## rock-salt niobium carbide
DFT-r2SCAN results
calculated band gap: 0.00 eV
measured: band gap = 0 eV (NaCl type, a metal, no gap)

## CsNa$_2$TaS$_4$ (space group Ama2, orthorhombic)
r2SCAN+rVV10 results
net magnetic moment: 0.00 μB/atom

## BaCaMn$_2$O$_6$ (space group P-62c, hexagonal)
DFT-r2SCAN results
density: 5.37 g/cm³
energy above competing phases: 49 meV/atom
cohesive energy: 5.34 eV/atom

## BaTiFeH6 (space group P-6m2)
DFT-r2SCAN results
remark: the magnetic order is undecided
largest atomic moment: 2.46 μB
magnetisation: 0.00 T
size of the spin polarisation at Fermi level: 0.0 %
lead of parallel spins over the best other order: -4 meV per magnetic atom

## La$_2$NbReN$_6$ (space group P2$_1$, monoclinic)
r2SCAN+rVV10 results
volume: 13.1 Å³/atom

## NaFeWO5 (space group P212121)
r2SCAN+rVV10 results
net magnetic moment: 0.00 μB/atom

## MnS (space group P4/nmm)
r2SCAN+rVV10 results
volume: 19.6 Å³/atom
measured: MnS (F-43m): volume = 21.95 Å³/atom (diffraction)

## MnPdF$_4$ (space group P2/c, monoclinic)
r2SCAN+U results
largest atomic moment: 4.16 μB
magnetisation: 0.44 T
lead of parallel spins over the best other order: 15 meV per magnetic atom

## NiAlGe (space group F-43m, cubic)
DFT-PBE results
volume: 15.1 Å³/atom

## B5P (space group P4mm)
DFT-r2SCAN results
formation energy: 0.10 eV/atom

## RbNi(SeH)Se (space group P2$_1$/m, monoclinic), gap: HSE06, wavelength: 510, thickness: 500
r2SCAN+rVV10 with independent particles and HSE06's gap, at long wavelengths results
long-wave refractive index by independent particles: 2.25
long-wave birefringence by independent particles: 0.429

## BaZnSn$_2$Se$_6$ (space group P1, triclinic)
r2SCAN+rVV10 results
density: 5.30 g/cm³
energy above competing phases: 42 meV/atom
cohesive energy: 3.60 eV/atom

## KPdCrF$_6$ (space group R3, rhombohedral)
r2SCAN+U fit to orders, mean field results
mean-field Curie temperature by the fit to orders: 225 K

## PdSeS (space group Pc, monoclinic)
r2SCAN+rVV10 results
volume: 20.6 Å³/atom

## VMnH4 (space group P4/mmm)
DFT-r2SCAN results
largest atomic moment: 3.23 μB
magnetisation: 0.00 T
size of the spin polarisation at Fermi level: 0.0 %
lead of parallel spins over the best other order: -70 meV per magnetic atom

## spinel cadmium gallate (space group Fd-3m, cubic)
r2SCAN+rVV10 results
volume: 11.3 Å³/atom